Computed values

When kagome LuMn6Sn6 (P6/mmm) is calculated with r²SCAN, the total magnetic moment per atom is 1.35 μ_B/atom. When Fe₃Co₃Si₂ (R3m, no. 160) is calculated with MS2, the total magnetic moment per atom is 1.38 μ_B/atom. In experiments on Fe1.5Co1.5Si (alloy, Fm-3m), the saturation moment per atom is 1.405 μB (1.8 K, SQUID magnetometry). We ran GGA-PBEsol on VO₂ (Pnma, no. 62) and found that its total magnetic moment per atom is 0.33 μ_B/atom. When MnFe₇B₄ (Cmm2, no. 35) ((001)-plane biaxial strain: -1.2%) is calculated with GGA-PBEsol, the total magnetic moment per atom is 0.91 μ_B/atom. When C14 ScFe₂ ((0001)-plane biaxial strain: -1%) is calculated with DFT-LDA, the total magnetic moment per atom is 0.63 μ_B/atom. When unstrained ScFe2 (P63/mmc) is measured, the net moment is 0.967 μB/atom (at 4.2 K, by magnetometry). We ran DFT-LDA on Fe₃NiB₂ (Fmm2, no. 42) ((001)-plane biaxial strain: -2%) and found that its total magnetic moment per atom is 0.65 μ_B/atom. We ran GGA-PBEsol on LaMn2Ag3 (P6/mmm) and found that its total magnetic moment per atom is 1.19 μ_B/atom. We ran GGA-PBE on Hf₉Ru₄Fe (P6₃/mmc, no. 194) and found that its total magnetic moment per atom is 0.00 μ_B/atom. We ran GGA-PBEsol on a sheet of VSSe and found that its total magnetic moment per atom is 0.12 μ_B/atom. We ran PBEsol+U on rhodochrosite (MnCO₃) (remark: not the ground state) and found that its total magnetic moment per atom is 1.00 μ_B/atom. When FeAu₇ (I4/mmm, no. 139) (uniaxially strained by +2% along [110]) is calculated with DFT-LDA, the total magnetic moment per atom is 0.00 μ_B/atom. We ran GGA-PBEsol on La₂ZnVO₆ (P4/mmm, no. 123) and found that its total magnetic moment per atom is 0.09 μ_B/atom. We ran GGA-PBEsol on BiVTe₄ (P2/m, no. 10) and found that its total magnetic moment per atom is 0.14 μ_B/atom. We ran GGA-PBEsol on Pb₂LaIrO₆ (R-3, no. 148) and found that its total magnetic moment per atom is 0.15 μ_B/atom. We ran GGA-PBEsol on ScRuFe₂O₆ (R3, no. 146) and found that its total magnetic moment per atom is 0.10 μ_B/atom. We ran PBE+U on Ca2CdMn2O7 (Cmcm) and found that its total magnetic moment per atom is 0.50 μ_B/atom. When L12 Ni₃Ga is calculated with GGA-PBEsol, the total magnetic moment per atom is 0.17 μ_B/atom. In experiments on Ni3Ga (Pm-3m), the saturation moment per atom is 0.029 μB (doped with 0.1 at.% Fe; printed per Fe atom, magnetization). We ran PBE+U on K₂MgVF₇ (Imma, no. 74) and found that its total magnetic moment per atom is 0.18 μ_B/atom. When Ti₂ScAlO₆ (P4/mmm, no. 123) is calculated with GGA-PBE, the total magnetic moment per atom is 0.20 μ_B/atom. When AuFeOS (R3m, no. 160) ((0001)-plane biaxial strain: -1.2%) is calculated with r²SCAN, the total magnetic moment per atom is 0.54 μ_B/atom. We ran GGA-PBEsol on EuAg₃Hg₂ (Cmmm, no. 65) and found that its total magnetic moment per atom is 1.18 μ_B/atom. When EuIrGe (Pnma, no. 62) is calculated with PBE+U, the total magnetic moment per atom is 2.36 μ_B/atom. When MnCl₂ (Fm-3m, no. 225) is calculated with PBE+D2 (remark: not the ground state), the total magnetic moment per atom is 1.67 μ_B/atom. When VNbO₄ (I-4m2, no. 119) (ferromagnetic (101) planes stacked antiferromagnetically) is calculated with PBE+rVV10L, the total magnetic moment per atom is 0.00 μ_B/atom. When ScBi₂FeO₆ (R3, no. 146) ((0001)-plane biaxial strain: +2%) is calculated with PBE0, the total magnetic moment per atom is 0.50 μ_B/atom. We ran GGA-PBEsol on Cu₂HfVO₄ (P4/mmm, no. 123) and found that its total magnetic moment per atom is 0.29 μ_B/atom. When YFe5 (P6/mmm) is calculated with GGA-PBE, the total magnetic moment per atom is 1.48 μ_B/atom. When MnCoS2 (R-3m) is calculated with GGA-PBEsol, the total magnetic moment per atom is 1.10 μ_B/atom. When NiFe (P2/m, no. 10) ([100], [010] shear strain component = +0.75%) is calculated with GGA-PBE, the total magnetic moment per atom is 1.63 μ_B/atom. When unstrained Fe0.5Ni0.5 (alloy, Fm-3m) is measured, the saturation moment per atom is 1.65 μB (magnetisation). We ran r2SCAN+rVV10 on Ge₂V₂Te₅ (P-3m1, no. 164) (0% unlike-species pairs, P-3m1 ordering) and found that its total magnetic moment per atom is 0.57 μ_B/atom. When IrCo (R-3m, no. 166) (+1.6% uniaxial deformation along [11-20], cell otherwise fixed) is calculated with DFT-LDA (remark: not the ground state), the total magnetic moment per atom is 0.72 μ_B/atom. When BaFe₂NbO₆ (R3, no. 146) is calculated with GGA-PBEsol, the total magnetic moment per atom is 0.01 μ_B/atom.